| Formula | Space group | Case | Method | Remark | Result | experiment |
|---|---|---|---|---|---|---|
| MgCdZn2O4 | P3m1 | +1.5% biaxial strain in (0001), no Poisson relaxation | PBE+D3(BJ) | - | harmonic average of the effective mass of holes over crystal directions 0.587 m_0 | - |
| NbSn3Se8 | Cmmm | at 1 GPa | PBEsol | doubtful: the cells may differ in a second way, such as a distortion that only some of them made, so their differences needn't come from the stated change | mean atomic volume 24.6 Å^3/atom | - |
| yttrium tantalate | P-4m2 | - | LDA | - | density ρ 8.422 g/cm^3; average nearest-neighbor distance ⟨dNN⟩ 2.092 Å; cell length a 3.533 Å; length of lattice vector c 5.274 Å; average Y-site bond length (8 nearest neighbors) 2.294 Å | YTaO4 (phase not stated): density 7.5 g/cm³ (Nb-activated phosphor) |
| HfSnSiGeO8 | Imm2 | - | SevenNet-0 (machine-learned potential) | - | softest optical mode frequency at q = 0 (negative if unstable) 67.30 cm^-1 | - |
| cubic trivanadium silicide | - | - | PBEsol | - | mean atomic volume 12.7 Å^3/atom | volume 13.15 Å³/atom (diffraction) |
| Eu9W4Pd | P6_3/mmc | - | PBE+U | - | mean atomic volume 31.9 Å^3/atom | - |
| CoF2 | - | sheet | HSE06 | - | conduction band minimum below the vacuum level 3.36 eV | - |
| PbGeSi14 | P-42m | -0.8% uniaxial deformation along [001] | PBE | - | cell length a 5.591 Å; length of lattice vector c 11.07 Å; density ρ 3.231 g/cm^3; average nearest-neighbor distance ⟨dNN⟩ 2.396 Å; shortest Si–neighbor distance in the first coordination shell 2.371 Å; longest Si–neighbour distance in the first coordination sphere 2.594 Å | - |